formula & symmetry & case & theory & result & measured \\
\hline
C8H12Cu2O8P2 & P21/c & - & r2SCAN+rVV10 & cell volume per atom 9.2 A^3/atom & volume = 9.40 Å³/atom (90 K, diffraction) \\
VCrNiPt & Pmmm & - & DFT (r2SCAN) & m(V) -1.36 μB; m(Cr) 2.65 μB; m(Ni) 0.15 μB; m(Pt) 0.06 μB & - \\
(NH4)(N3) & Pmna & - & r2SCAN+rVV10 & electron effective mass m* 1.40 m_0 & - \\
iridium platinum germanide IrPtGe2 & P21/m & - & DFT (r2SCAN) & lightness (L*) 74; redness (a*) 1; b* coordinate in CIELAB colour space 0.00; CIE 1976 a,b chroma 1 & - \\
lanthanum nickel phosphide LaNi8P2 & C2/m & - & DFT (r2SCAN) & mean Bader charge on lanthanum atoms 1.50 e; mean Bader charge on nickel atoms -0.05 e; mean Bader charge on phosphorus atoms -0.54 e & - \\
Li-Ti-Pt compound Li3TiPt4 & I4/mmm & - & DFT (r2SCAN) & density of states at the Fermi energy including spin-orbit interaction 0.26 per eV per atom; cohesive energy with SOC 4.50 eV/atom & - \\
TaMo2B2 & P4/mbm & - & DFT (r2SCAN) & spectral reflectance R(λ) at 450 nm 52 %; spectral reflectance R(λ) at 550 nm 52 %; spectral reflectance R(λ) at 633 nm 51 %; spectral reflectance R(λ) at 650 nm 53 % & - \\
rubidium europium gallium telluride RbEuGaTe3 & Cmcm & - & r2SCAN+rVV10 & cell volume per atom 36.6 A^3/atom & - \\
Ti-Fe-Ga compound TiFe6Ga & Cmmm & - & DFT (r2SCAN) & EFG tensor eigenvalue Vzz for Ti 3.10 ×10²¹ V/m²; asymmetry parameter of the electric field gradient at Ti 0.26; magnitude of e²qQ/h at the Ti site 18.5 MHz; frequency of the uppermost Ti NQR line 3.94 MHz; EFG tensor eigenvalue Vzz for Ga 1.27 ×10²¹ V/m²; asymmetry parameter of the electric field gradient at Ga 0.29 & - \\
calcium gold germanide CaAuGe & Imm2 & - & DFT (r2SCAN) & plasma frequency 3.43 eV; root mean square (RMS) electron velocity on the Fermi surface 5.89 ×10⁵ m/s; product of resistivity and mean free path 27.5 ×10⁻¹⁶ Ω m²; plasma frequency along the direction where it is lowest 3.17 eV; Drude plasma energy (maximum over directions) 3.63 eV; ρλ along the most favorable axis 20.6 ×10⁻¹⁶ Ω m² & - \\
Na15Pb4 & I-43d & - & DFT (r2SCAN) & E_form -0.21 eV/atom & - \\
W-Rh-Zn compound WRh5Zn4 & P4/mmm & - & DFT (r2SCAN) & E_form -0.38 eV/atom & - \\
rubidium potassium zinc fluoride Rb3KZn2F9 & P-3m1 & - & DFT (r2SCAN) & n(F 2p) per atom summed over filled states 5.8; centre of gravity of the occupied F 2p states with respect to the Fermi energy -1.89 eV & - \\
Sc-Mo compound ScMo3 & Immm & - & DFT (r2SCAN) & lightness (L*) 83; redness (a*) -1; b* coordinate in CIELAB colour space 4; CIE 1976 a,b chroma 5 & - \\
calcium rhodium arsenide CaRh2As2 & P4/nmm & - & DFT (r2SCAN) & width of the photon-energy range with hyperbolic dispersion 0.00 eV; absorptive part ε2 of the interband dielectric function averaged from 800 to 2500 nm 36 & - \\
calcium lanthanum manganese oxide CaLa7Mn8O24 & Pm & - & r2SCAN+U & n(La 5d) per atom summed over filled states 1.1; centre of gravity of the occupied La 5d states with respect to the Fermi energy -4.49 eV; n(La 4f) per atom summed over filled states 0.2; centre of gravity of the occupied La 4f states with respect to the Fermi energy -3.55 eV; n(Mn 3d) per atom summed over filled states 4.9; centre of gravity of the occupied Mn 3d states with respect to the Fermi energy -4.51 eV & - \\
Ac2O2(O2) & C2/m & - & DFT (r2SCAN) & shortest O–O bond length 1.49 angstrom; shortest Ac–O distance 2.50 angstrom & - \\
Sc-Nb-Rh compound ScNb2Rh9 & P4/mmm & - & DFT (r2SCAN) & E_form -0.60 eV/atom & - \\
sodium protactinium oxide Na4PaO5 & I4/m & - & DFT (r2SCAN) & n(Pa 6d) per atom summed over filled states 1.7; centre of gravity of the occupied Pa 6d states with respect to the Fermi energy -2.76 eV; n(Pa 5f) per atom summed over filled states 1.6; centre of gravity of the occupied Pa 5f states with respect to the Fermi energy -1.52 eV; n(O 2p) per atom summed over filled states 4.8; centre of gravity of the occupied O 2p states with respect to the Fermi energy -1.69 eV & - \\
barium indium phosphide Ba3InP & C2/m & - & r2SCAN+rVV10 & average volume of barium atoms by Bader partitioning 34.7 Å³; average volume of indium atoms by Bader partitioning 60.1 Å³; average volume of phosphorus atoms by Bader partitioning 42.2 Å³ & - \\
yttrium copper tin telluride YCuSnTe3 & Pnma & Mössbauer hyperfine parameters of 119Sn & r2SCAN+rVV10 & Sn Mössbauer isomer shift with respect to CaSnO3 or SnO2 3.73 mm/s; quadrupolar splitting for Sn -0.29 mm/s; EFG tensor eigenvalue Vzz for Sn 3.33 ×10²¹ V/m²; asymmetry parameter of the electric field gradient at Sn 0.56 & - \\
magnesium iron gallium oxide MgFeGaO4 & Imma & - & r2SCAN+U & mean Bader charge on magnesium atoms 1.75 e; mean Bader charge on iron atoms 1.93 e; mean Bader charge on gallium atoms 1.99 e; mean Bader charge on oxygen atoms -1.42 e & - \\
Ca-Sn-Bi compound Ca2Sn2Bi3 & C2/m & - & r2SCAN+rVV10 & theoretical energy gap 0.00 eV & - \\
platinum gold fluoride PtAuF6 & P-1 & - & DFT (r2SCAN) & theoretical band gap volume deformation potential -0.82 eV; theoretical aV (lowest direct gap) -0.94 eV; volume dependence of the magnetic moment, ∂ln m/∂ln V 0.11 & - \\